{"compound": "zinc-blende TaN", "method": "DFT (PBE)", "atomic volume [Å³ per atom]": 13, "observed": "TaN (P6/mmm): volume = 11.31 Å³/atom (diffraction)"}
{"compound": "IrNi3Ge2Si2", "space_group": "#6", "method": "DFT (LDA)", "atomic volume [Å³ per atom]": 13}
{"compound": "PtNi3Si4", "space_group": "#26", "system": "biaxially strained by +1.5% in the (001) plane", "method": "DFT (PBE)", "atomic volume [Å³ per atom]": 13}
{"compound": "MoRu", "space_group": "#164", "method": "DFT (PBE)", "atomic volume [Å³ per atom]": 15}
{"compound": "Cd4ZnSe4Te", "space_group": "#160", "system": "+1% [0001] uniaxial strain", "method": "MACE-MPA-0+D3(BJ) (machine-learned potential)", "atomic volume [Å³ per atom]": 29}
{"compound": "NiCu7", "space_group": "Fm-3m", "system": "-1% biaxial strain in the (001) plane", "method": "PET-OMat-S (machine-learned potential)", "atomic volume [Å³ per atom]": 12}
{"compound": "In", "space_group": "#221", "method": "DFT (PBE)", "atomic volume [Å³ per atom]": 29, "observed": "In (I4/mmm): volume = 25.49 Å³/atom (diffraction)"}
{"compound": "CoNi4Al5", "space_group": "#123", "method": "EAM (force field)", "atomic volume [Å³ per atom]": 11}
{"compound": "ordered GaSe0.25S0.75", "space_group": "#156", "system": "biaxially strained by +1% in the (0001) plane", "method": "r²SCAN+D3(BJ)", "atomic volume [Å³ per atom]": 23}
{"compound": "Ag2S", "space_group": "#224", "method": "CHGNet 0.3.0 (machine-learned potential)", "atomic volume [Å³ per atom]": 27, "observed": "Ag2S (P21/c): volume = 18.90 Å³/atom (diffraction)"}
{"compound": "ordered Ta0.4Nb0.6N", "space_group": "#12", "system": "at 4 GPa", "method": "DFT (r2SCAN)", "atomic volume [Å³ per atom]": 11}
{"compound": "VW2N3", "space_group": "Amm2", "method": "DFT (PBE)", "atomic volume [Å³ per atom]": 10}
{"compound": "Sr2ZrRuO6", "space_group": "#87", "system": "biaxially strained by -1.5% in the (001) plane", "method": "DFT (r2SCAN)", "atomic volume [Å³ per atom]": 13}
{"compound": "InGaAsP", "space_group": "#25", "method": "PET-OMat-S (machine-learned potential)", "atomic volume [Å³ per atom]": 25}
{"compound": "In4Sb3I3", "space_group": "#10", "method": "PET-MAD-S 1.6 (machine-learned potential)", "atomic volume [Å³ per atom]": 35}
{"compound": "purple plague (AuAl2)", "space_group": "Fm-3m", "system": "at 6 GPa", "method": "EAM (force field)", "atomic volume [Å³ per atom]": 18, "observed": "AuAl2 (Fm-3m) at ambient pressure: volume = 18.00 Å³/atom (diffraction)"}